DFT results

We ran rev-vdW-DF2 on GaAlB2N4 (space group #156) and found that its volume is 8.4 Å³ per atom.
We ran MACE-MPA-0 (machine-learned potential) on Ta3TiVC5 (space group #107) (+0.75% uniaxial strain along [001]) and found that its volume is 10.7 Å³ per atom.
In experiments on LiIn (Fd-3m), the volume is 19.53 Å³/atom (diffraction). We ran PBE on LiIn (space group #221) and found that its volume is 20.1 Å³ per atom.
We ran r²SCAN on K2RbBiCl6 (space group #225) and found that its volume is 38.0 Å³ per atom.
When AgInAu2Sn (space group P3m1) (at 2 GPa) is calculated with SevenNet-0 (machine-learned potential), the volume is 21.9 Å³ per atom.
As measured, Na3MnCPO7 (P21/m) has a volume of 12.01 Å³/atom (300 K, diffraction). We ran PBEsol on Na3MnCPO7 (space group P21/m) and found that its volume is 12.0 Å³ per atom.
We ran vdW-DF-C09 on ordered ZnS0.8Se0.2 (space group #160) and found that its volume is 20.4 Å³ per atom.
When BaSrZr2O6 (space group Fm-3m) is calculated with PBEsol, the volume is 14.4 Å³ per atom.
When Sr2ScNbO6 (space group #87) is calculated with revTPSS, the volume is 13.4 Å³ per atom.
When In2GaAlP4 (space group P1) (Cm order with 54% unlike pairs) is calculated with SevenNet-l3i5+D3(BJ) (machine-learned potential), the volume is 22.8 Å³ per atom.
We ran PBE on Hf2InC MAX phase (+1.2% uniaxial strain along [1-100]) and found that its volume is 18.0 Å³ per atom.
When ZnSe (F-43m) is measured, the volume is 22.76 Å³/atom (diffraction). We ran MACE-MPA-0 (machine-learned potential) on zinc-blende ZnSe (space group #216) and found that its volume is 23.7 Å³ per atom.
We ran PBEsol on Mg2TlInI8 (space group #65) and found that its volume is 38.2 Å³ per atom.
We ran PET-OMat-S (machine-learned potential) on CaPI (space group Fmmm) and found that its volume is 30.8 Å³ per atom.
When ordered Hf0.6Zr0.4C (space group #166) is calculated with PBE, the volume is 12.6 Å³ per atom.
Experimentally, unstrained ZnO (P63mc) has a volume of 11.90 Å³/atom (293 K, diffraction). When zincite (ZnO) (+1% uniaxial strain along [11-20]) is calculated with PBE, the volume is 12.4 Å³ per atom.
When PbMgSSe (space group #25) is calculated with LDA, the volume is 29.0 Å³ per atom.
When Li2Mn3SbO8 (space group C2/m) is calculated with vdW-DF, the volume is 11.7 Å³ per atom.
When CoNiSi2As2 (space group #160) is calculated with MACE-MPA-0 (machine-learned potential), the volume is 14.8 Å³ per atom.
When NbMoAs4 (space group #8) is calculated with PBE, the volume is 17.8 Å³ per atom.
When PbHgO2 (space group #51) is calculated with PBE+D3(BJ), the volume is 16.2 Å³ per atom.
We ran PET-MAD-S 1.6 (machine-learned potential) on Sn2GeSeTe2 (space group P3m1) (+0.5% biaxial strain in the (0001) plane) and found that its volume is 30.0 Å³ per atom.
We ran PBE on TiCoSi (space group #189) (+0.5% biaxial strain in the (0001) plane) and found that its volume is 13.0 Å³ per atom.
When Pt4GeSi3 (space group Pm) (-2.4% biaxial strain in the (100) plane) is calculated with SevenNet-l3i5 (machine-learned potential), the volume is 15.6 Å³ per atom.